Simulation summary

crystal, space group, system, theory, remark, result, measured
Zr3Ni3Ge2Si, P-62m, -, MACE-MPA-0 (machine-learned potential), -, min. optical phonon freq. at Γ (imag. as negative) 111.2 cm^-1, -
Ag2ZnS2, P21/c, -, PBEsol, -, elastic Debye temperature θD 156.3 K; hole eff. mass (directional harmonic avg.) 0.754 m₀, -
PbSrCrSnO6, F-43m, -, HSEsol, -, maximum local spin moment 2.328 Bohr magnetons, -
Ni2Au2Sn3, Amm2, -, HSE06, -, D(E) averaged from about 0.2 eV below to about 0.2 eV above EF 0.421 states/eV per atom, -
Fe2InSi, P4/mmm, ferromagnetic (110) planes stacked antiferromagnetically, r2SCAN, -, D(E) averaged from about 0.4 eV below to about 0.4 eV above EF 0.916 states/eV per atom; maximum local spin moment 2.090 Bohr magnetons; relative energy vs. the run started from ferromagnetic order 48.54 meV per Fe atom, -
CsZnInCl6, P312, -, PBEsol, -, volume per atom 31 Å3/atom, -
MoSn2S2Se4, P3m1, -, r2SCAN, -, optical reflectivity at a wavelength of 589 nm 26.75 %; optical constant n at 589 nm 3.067; absorption index k at 589 nm 0.456; optical constant n at 193 nm 2.397; absorption index k at 193 nm 2.119, -
Hf5Fe4Ga, P4/mmm, -, MACE-MPA-0 (machine-learned potential), -, volume per atom 16 Å3/atom, -
FePdNi4, C2/m, -, EAM (force field), -, min. optical phonon freq. at Γ (imag. as negative) 131.7 cm^-1, -
ruthenium monosilicide, Pmmn, -, RPA@r²SCAN, -, E_form -0.4 eV atom⁻¹, "RuSi (phase not stated): formation enthalpy = -67 kJ/mol, or -0.347 eV/atom (298 K)"
tetragonal thallium indium telluride, -, -, PBEsol, -, volume per atom 31 Å3/atom, volume = 32.28 Å³/atom (diffraction)
ordered BaTe0.5Se0.5, P4/mmm, -, SCAN0, -, volume per atom 35 Å3/atom, -
Hf3S5Te, P3m1, (0001) in-plane biaxial strain of +3.6%, HSE06+D3(BJ), -, computed lowest direct bandgap 0.771 eV, -
YInPt2O7, Imma, -, r2SCAN, -, computed band gap 2.1 eV, -
fluorotribromomethane, Pnma, P = 4.5 GPa, rVV10, without LO-TO splitting, maximum zone-center phonon frequency (no LO-TO splitting) 966 cm^-1, -
Ir3Pt2Ag, Cm, -, SevenNet-0 (machine-learned potential), -, VRH shear modulus G 54.80 GPa; VRH Young's modulus 152.4 GPa; isotropic Poisson ratio (VRH) 0.391; isotropic aggregate VP 3.992 km/s; vt (polycrystal) 1.690 km/s; elastic Debye temperature θD 228.2 K, -